DFT results

[r²SCAN+rVV10] Zr2TiPtSe8 (P2/m), at 2 GPa: a-axis lattice constant = 6.231 Å, unit-cell edge length b = 3.688 Å, c lattice constant = 11.79 Å, density = 6.480 g/cm³, mean distance to the closest neighbouring atom = 2.573 Å
[HSE06] tetragonal ZnAc₂O₄ (I4/mmm, tetragonal), biaxial ε∥ = +0.5%, (001) plane: a-axis lattice constant = 3.980 Å, c lattice constant = 13.17 Å, density = 9.286 g/cm³, mean distance to the closest neighbouring atom = 2.221 Å, shortest O nearest-neighbour distance = 1.990 Å, maximum first-shell bond length around oxygen = 2.442 Å
[r2SCAN] tetragonal ScZr₄TiSi₄ (P4/m, tetragonal): a-axis lattice constant = 6.973 Å, c lattice constant = 3.753 Å, density = 5.188 g/cm³, mean distance to the closest neighbouring atom = 2.630 Å
[r2SCAN] quartz-type germanium dioxide: a-axis lattice constant = 4.989 Å, c lattice constant = 5.681 Å, density = 4.256 g/cm³, mean distance to the closest neighbouring atom = 1.746 Å [experiment: a = 4.987, c = 5.652 Å (diffraction), density = 4.23 g/cm³ (hexagonal, 298 K)]